First-principles data

crystal  symmetry  system  experimental value  method  remark  result
RuNi  R-3m  -  -  revTPSS  -  DOS near E<sub>F</sub> (about ±0.2 eV) 1.321 states/eV per atom; mean Fermi speed 3.687 10⁵ m/s
1T-tantalum(IV) selenide  -  -  -  optB88-vdW  -  DOS near E<sub>F</sub> (about ±0.2 eV) 0.550 states/eV per atom; mean Fermi speed 4.926 10⁵ m/s
zinc-blende Sn<sub>0.5</sub>Ge<sub>0.5</sub>  -  -  -  rSCAN  doubtful  DOS near E<sub>F</sub> (about ±0.2 eV) 0.017 states/eV per atom
NiAs-type molybdenum mononitride  -  +0.75% biaxial strain in the (11-20) plane  -  WC  -  DOS near E<sub>F</sub> (about ±0.2 eV) 0.486 states/eV per atom; mean Fermi speed 6.758 10⁵ m/s; strain energy per atom 2.931 meV per atom; half-trace of the in-plane stress tensor (compression negative) 5.800 GPa
Sr<sub>2</sub>TaSnO<sub>6</sub>  P4/mmm  -  -  revPBE+SOC  -  DOS near E<sub>F</sub> (about ±0.2 eV) 0.123 states/eV per atom
hexagonal trisodium bismuthide  P6<sub>3</sub>/mmc  -  -  RPBE  -  cell volume per atom 33.2 Å3/atom
Al4TeSeS2  P3m1  -  -  PBE+D3(BJ)  -  cell volume per atom 24.3 Å3/atom
Hf2ZrTiO8  P2  -  -  PET-MAD-S 1.6 (machine-learned potential)  -  cell volume per atom 13.5 Å3/atom
T-lanthanum copper oxide  I4/mmm  +1% uniaxial strain along [001]  unstrained La2CuO4 (Cmce): volume 13.58 Å³/atom (diffraction)  PBEsol  -  cell volume per atom 13.2 Å3/atom
rhombohedral K<sub>2</sub>Sn<sub>2</sub>O<sub>3</sub>  R-3m  -  -  LDA  -  ΔE<sub>f</sub> -1.68 eV per atom
HfTi<sub>2</sub>Nb<sub>2</sub>N<sub>5</sub>  R3m  -1% uniaxial strain along [11-20]  -  PBEsol  -  cell volume per atom 10.2 Å3/atom
cubic titanium monocarbide  -  -  volume 10.13 Å³/atom (diffraction)  PBEsol  -  cell volume per atom 9.9 Å3/atom
Pb3Zr2SnO9  Pm  -  -  r2SCAN  -  computed lowest direct bandgap 3.375 eV
ScYAl2O6  P-3m1  -  -  PBE  doubtful: it includes the strain energy of another functional's geometry  ΔE<sub>f</sub> -3.21 eV per atom
Mn<sub>2</sub>Pd<sub>3</sub>Ni<sub>3</sub>  P-4m2  -  -  MACE-MPA-0 (machine-learned potential)  -  ΔE<sub>f</sub> -0.14 eV per atom
thortveitite-type manganese(II) pyrovanadate  -  -  band gap 1.75 eV (beta, monoclinic thortveitite-like, powder, UV-vis diffuse reflectance)  B3LYP  -  computed E<sub>gap</sub> 1.77 eV
ordered Mg<sub>0.25</sub>Cd<sub>0.25</sub>Zn<sub>0.5</sub>O  R3m  +1.5% biaxial strain in the (0001) plane, other dimensions held  -  PBE  -  CBM effective mass 0.15 m0
zircon-type bismuth orthovanadate  -  -1.2% uniaxial strain along [110]  -  PBE  -  harmonic average of the effective mass of holes over crystal directions 0.879 m0; strain energy per atom 0.283 meV per atom; uniaxial stress (tension positive) -0.461 GPa
SnPI  Cm  +3.38% shear strain between [010] and [001]  -  HSE06@PBE  -  computed lowest direct bandgap 1.081 eV
HfW5N6  P-6m2  -  -  PET-OMat-S (machine-learned potential)  -  lowest q = 0 optical phonon frequency ν<sub>opt</sub> (minus sign if imaginary) 60.34 cm⁻¹
ScTaGa<sub>2</sub>  Pmn2<sub>1</sub>  -  -  PET-OMat-S (machine-learned potential)  -  cell volume per atom 18.1 Å3/atom
BiVC<sub>2</sub>  P6<sub>3</sub>mc  -  -  PBE+D3(BJ)  -  ρ 7.121 g cm⁻³; mean nearest-neighbor separation 2.016 Å; length of lattice vector a 3.349 Å; mean distance d<sub>avg</sub> of the 3 nearest atoms from the Bi site 2.281 Å
Li2CoCl4  Cmmm  +1.5% uniaxial strain along [010]  unstrained Li2CoCl4 (Cmmm): ordered moment 2.1 μB (for Co, 1.5 K, zero-field neutron powder diffraction)  r2SCANh  -  highest spin magnetic moment among all atomic sites 2.644 μB
GeSb2S4  R-3m  -  -  MS2  -  computed E<sub>gap</sub> 0.00 eV
ordered Sn<sub>1.5</sub>Ge<sub>0.5</sub>C  P3m1  -  -  PBE  -  ρ 6.138 g cm⁻³; mean nearest-neighbor separation 2.289 Å; length of lattice vector a 3.802 Å; unit cell dimension c 9.784 Å; mean first-shell distance ⟨R⟩ for the Sn site 2.275 Å
Ti<sub>3</sub>CuAl<sub>2</sub>  P2/m  -  -  PET-OMat-S (machine-learned potential)  -  lowest q = 0 optical phonon frequency ν<sub>opt</sub> (minus sign if imaginary) 98.49 cm⁻¹
α-manganese sulphate  -  spins ferromagnetic  -  mBJ  -  total magnetic moment per atom 0.83 μB per atom
rhombohedral TmFe₆Au₃Al  R3̄c, #167  -  -  PBE  -  cell volume per atom 16.8 Å3/atom
orthorhombic silver(I) selenide  -  -  volume 19.86 Å³/atom (290 K, diffraction)  LDA  doubtful: it relaxed to a cell whose proportions differ from the given one's by over 8%  cell volume per atom 18.8 Å3/atom
ordered Mg<sub>0.25</sub>Cd<sub>0.25</sub>Zn<sub>0.5</sub>Te  Pm  -0.75% biaxial strain in the (001) plane  -  PBE  -  computed E<sub>gap</sub> 1.14 eV
ScHO2  Cmc21  at 6 GPa  -  HSE06  -  computed lowest direct bandgap 6.258 eV
TaSiC2  R3m  -  -  vdW-DF-cx  -  cell volume per atom 12.4 Å3/atom